DFT results

Y6Rh2Al5InGe4 (space group Amm2) by PBEsol → formation energy from the elements -0.90 eV/atom
tetragonal trinickel silicide (Ni3Si) (space group I4/mmm), (100) facet, 7.0 Å thick film by r2SCAN → near-Fermi-level density of states (DOS, window half-width ≈ 0.2 eV) 1.030 states/eV per atom
orthorhombic zinc metatitanate (ZnTiO3) (space group Cmc2_1), (010) facet, 20.5 Å thick film by PBEsol+U → E_vac − E_VBM 6.38 eV
rhombohedral Ca5 Sr3 (space group R-3m) by MACE-MPA-0 (machine-learned potential) → shear modulus (VRH average) 5.06 GPa, Young's modulus E in the Hill approximation 13.65 GPa, stiffness matrix element C11 29.09 GPa, stiffness matrix element C12 9.98 GPa, stiffness matrix element C13 6.02 GPa, stiffness matrix element C33 33.01 GPa
monoclinic Mo7 W5 (space group P2/m), neutral vacant W site (VW) (site 4 of 4), 24-atom supercell, Mo-rich conditions by PBEsol → formation energy 3.26 eV
Rh4Ni5 (space group I4/mmm), (100) surface, 7.7 Å film by PBEsol+DMFT → maximum long-time d-shell magnetic moment in the paramagnetic phase 0.655 μB, largest instantaneous d-shell magnetic moment 1.287 μB, effective mass enhancement 1.941
tetragonal Ce1 In5 Rh1 (space group P4/mmm) by r2SCAN → near-Fermi-level density of states (DOS, window half-width ≈ 0.4 eV) 0.547 states/eV per atom, near-E_F spin polarization 32.08 %, maximum local spin moment 0.906 μB; vs measured: ordered moment 0.54 μB (for Ce, at 1.5 K, by neutron diffraction, on a single crystal)
monoclinic C3 Cr1 Nb1 V1 W1 (space group Pm) by MACE-MPA-0 (machine-learned potential) → maximum zone-centre phonon frequency ω_max of the modelled cell 606.5 cm-1, WNbV2C3–WNbCr2C3 mixing energy (R3m endmembers as reference) 8.893 meV/atom
Cd3SSeTe (space group Imm2), (100) surface, 6.5 Å film by PBEsol → E_vac − E_VBM 5.35 eV
monoclinic Al1 Ga4 In1 Sb6 (space group Cm), neutral vacant Sb site (VSb) (site 1 of 4), supercell size: 36 atoms, reference: pure elements by PET-OMat-S (machine-learned potential) → formation energy 2.30 eV
trigonal Co2 In3 (space group P-3m1) by r2SCAN (remark: doubtful: two programs disagree under PBEsol) → near-E_F spin polarization -56.19 %
BeFeSi (space group I4mm) by PBEsol (remark: doubtful: it relaxed to a cell whose proportions differ from the given one's by over 8%) → atomic volume 9.5 Å^3/atom
LaScTiIr2 (space group I-4m2), Hf substituting for Sc, 1 in 5 by r2SCAN (remark: doubtful: the average over energy may be far from the value at the Fermi level itself, and can even change the other way) → near-Fermi-level density of states (DOS, window half-width ≈ 0.4 eV) 0.878 states/eV per atom
rhombohedral B2 Ga3 P3 Sb2 (space group R3m) by MACE-MPA-0 (machine-learned potential) → stiffness matrix element C44 28.73 GPa, ν_H 0.329, empirically predicted hardness H_V 4.567 GPa
triclinic Ag4 In4 S3 Se5 (space group P1) by HSE06 → atomic volume 26.9 Å^3/atom
orthorhombic In2 Ir1 O6 (001) surface (space group Pnnm), 8.7 Å thick film by r2SCAN → vacuum work function 5.03 eV